Task: estimate the r²SCAN+SOC result for ErSnGe [Cmcm].
Answer: net moment 0.95 μB/atom

Task: estimate the HSE06+D3(BJ) result for a nanosheet of monoclinic Pt3VS3Se5 [Cm, #8] (number of layers: 2).
Answer: net moment 0.08 μB/atom

Q: What does HISS give for a (110) slab of monoclinic iron(II) fluoride (FeF2) [C2/m, #12] (3.7 Å thin film) (remark: not the ground state)?
A: The net moment is 1.33 μB/atom.

As measured, Co2LaAs2 (I4/mmm) has a saturation moment per atom of 0.2 μB (single crystal, 2 K, magnetization against field).
Task: estimate the DFT-PBEsol result for tetragonal Co2LaAs2 [I4/mmm, #139].
Answer: net moment 0.33 μB/atom

Q: What does AM05 give for a (001) film of CoNi2 (about 10 Å thick, with Pt for the outermost Ni)?
A: The net moment is 0.98 μB/atom.

Q: What does DFT-PBEsol give for the (100) surface of ScInCrF6 [C2] (5.8 Å film)?
A: The net moment is 0.44 μB/atom.

Task: estimate the DFT (r2SCAN) result for a slab model of the (0001) surface of Al3Cr (approximately 9 Å thick, with Zn on the outermost Al sites).
Answer: net moment 0.94 μB/atom

Q: What does hybrid DFT (HSE06) give for the (010) surface of BaSr2RhO5 [Immm] (5.9 Å film)?
A: The net moment is 0.11 μB/atom.

Q: What does SCAN+rVV10 give for a (100) slab of tetragonal Sn3FeCa [I4mm, #107] (9.4 Å thin film) (remark: doubtful: the cells may differ in a second way, such as a distortion that only some of them made, so their differences needn't come from the stated change)?
A: The net moment is 0.39 μB/atom.

Q: What does DFT-PBEsol give for the (010) surface of TlMnCl3 [Pnma] (5.6 Å film)?
A: The net moment is 1.00 μB/atom.

Task: estimate the rev-vdW-DF2 result for a nanosheet of rhombohedral neptunyl fluoride (NpO2F2) [R-3m, #166] (number of layers: 2).
Answer: net moment 0.20 μB/atom

Q: What does DFT (r2SCAN) give for monoclinic Mo6FeVB8 [Cm, #8]?
A: The net moment is 0.19 μB/atom.

Q: What does DFT-PBEsol give for a (110) slab of cubic AlCuCoRu [F-43m, #216] (8.2 Å thin film)?
A: The net moment is 0.50 μB/atom.

Q: What does hybrid DFT (HSE06) give for the (001) surface of V4AgTe8 [F-43m] (10.9 Å film)?
A: The net moment is 0.54 μB/atom.

Q: What does DFT (LDA) give for tetragonal CoCaF4 [I4_1/a, #88]?
A: The net moment is 0.50 μB/atom.

Q: What does DFT (r2SCAN) give for tetragonal NiPt6W [P4/mmm, #123] (remark: doubtful)?
A: The net moment is 0.17 μB/atom.

Task: estimate the DFT-PBEsol result for a (100) slab of monoclinic Pt8Fe2Mn [C2/m, #12] (13.3 Å thin film).
Answer: net moment 1.08 μB/atom

Q: What does LDA+SOC give for a (100) slab of tetragonal RuWV [P4/nmm, #129] (4.5 Å thin film)?
A: The net moment is 0.10 μB/atom.

Q: What does DFT (r2SCAN) give for monoclinic Au3Ni5Co2Fe2 [Cm, #8]?
A: The net moment is 1.16 μB/atom.

Q: What does hybrid DFT (HSE06) give for a (001) slab of monoclinic manganese metagermanate (MnGeO3) [C2/c, #15] (5.2 Å thin film) (remark: not the ground state)?
A: The net moment is 1.00 μB/atom.

Task: estimate the r²SCAN+rVV10 result for a (110) slab of tetragonal FeCr4Nb5 [P4/mmm, #123] (8.6 Å thin film).
Answer: net moment 0.65 μB/atom

Q: What does HSE06+D3(BJ) give for monoclinic VHf2S4Se2 [C2/m, #12]?
A: The net moment is 0.11 μB/atom.

Task: estimate the DFT-PBEsol result for a (10-10) slab of hexagonal InRhU [P-62m, #189] (18.5 Å thin film).
Answer: net moment 0.70 μB/atom

Q: What does DFT (LDA) give for a (100) slab of tetragonal Ni3Fe2Mn [P4/nmm, #129] (3.5 Å thin film)?
A: The net moment is 1.93 μB/atom.